optB86b-vdW gives Fe2LaSi2 (I4/mmm) a theoretical energy gap of 0.00 eV. MS2 predicts that MgPdRhY (F-43m) has a theoretical energy gap of 0.00 eV. mTASK predicts that ZnO (F-43m) has a theoretical energy gap of 1.96 eV. Experiment gives it a band gap of 3.27 eV (zinc blende). GGA-PBEsol gives Au7Ga (Fm-3m) a theoretical energy gap of 0.00 eV. PBEsol+D3(BJ) gives C6N4 (P21/c) (under 1 GPa pressure) a theoretical energy gap of 1.99 eV. DSH predicts that Ba2BrClH2O2 (P3m1) (lattice fixed to that of Sr2H2O2ClBr) has a theoretical energy gap of 8.00 eV. OFR2 predicts that AlInS4Zn (I-4) (under biaxial strain of +3% in the (100) plane) has a theoretical energy gap of 2.19 eV. PBEsol+DMFT predicts that GaMnSn (I4mm) (under biaxial strain of +1% in the (001) plane) has a theoretical energy gap of 0.00 eV. r²SCAN+rVV10 predicts that SeSn (Fmm2) (under 3 GPa pressure) has a theoretical energy gap of 0.00 eV. Experimentally, SeSn (orthorhombic distorted rocksalt) at ambient pressure has a band gap of 0.9 eV. ωB97X gives As2S2Se (R-3m) (on the lattice of Sb2S2Se) a theoretical energy gap of 5.40 eV. As measured, unstrained As2S2Se (amorphous) has an optical gap of 1.79 eV (298 K, glass; edge at 15% transmission, 0.178 cm thick (absorption about 8 cm-1), optical transmission). DD-RSH-CAM gives LuO4Ta (P2/c) (lattice fixed to that of GaTaO4) a theoretical energy gap of 6.97 eV. HSE predicts that AgCd (I41/amd) (lattice fixed to that of AuAg) has a theoretical energy gap of 0.00 eV. In the lab, unstrained AgCd (Pm-3m) shows a band gap of 0 eV (metallic, no gap). WC gives Si5C (I-4m2) a theoretical energy gap of 0.00 eV. r²SCAN predicts that BaO6Se2Sr (R-3) has a theoretical energy gap of 4.72 eV. rVV10 predicts that ScSiTe3 (P-31m) has a theoretical energy gap of 0.53 eV. HSE gives AlMoPd6 (P4/mmm) a theoretical energy gap of 0.00 eV. HSE predicts that Mg3NSb (Pm-3m) has a theoretical energy gap of 1.40 eV. Experimentally, Mg3NSb (Pm-3m) has a smallest direct gap of 1.3 eV (film, 295 K, optical absorption onset). DSH gives FrLiCdTeSe (C2221) a theoretical energy gap of 2.98 eV. LDA gives AlNTa (P4/nmm) a theoretical energy gap of 0.00 eV. HSE gives Ru2PdPtO8 (Immm) a theoretical energy gap of 0.00 eV. r²SCAN predicts that Bi2S4Sr (Cmcm) has a theoretical energy gap of 1.31 eV. GGA-PBEsol predicts that MoRu3 (Pm-3m) has a theoretical energy gap of 0.00 eV. HSE12s predicts that AuGa (P-6m2) has a theoretical energy gap of 0.00 eV. Experiment gives AuGa (B31) a band gap of 0 eV (a metal, no gap). HSE predicts that PtNi2Cu3 (P-6m2) has a theoretical energy gap of 0.00 eV. MS-PBEl predicts that Ga3NP2 (Imm2) (under biaxial strain of +0.8% in the (001) plane) has a theoretical energy gap of 0.53 eV. HISS predicts that InNSc (R-3m) has a theoretical energy gap of 0.00 eV. HSE gives HfHgPd (P4/nmm) a theoretical energy gap of 0.00 eV. GW (G0W0 from r²SCAN) predicts that H5LiRb4 (R-3m) has a theoretical energy gap of 5.13 eV. HSE gives Ca2IN (P63/mmc) a theoretical energy gap of 3.44 eV. mBEEF gives CoS (P63/mmc) (lattice fixed to that of TaS) a theoretical energy gap of 0.00 eV. r²SCAN+SOC predicts that CN2Nb2Ti (P3m1) has a theoretical energy gap of 0.00 eV. HSE predicts that LaAu (Cmcm) has a theoretical energy gap of 0.00 eV.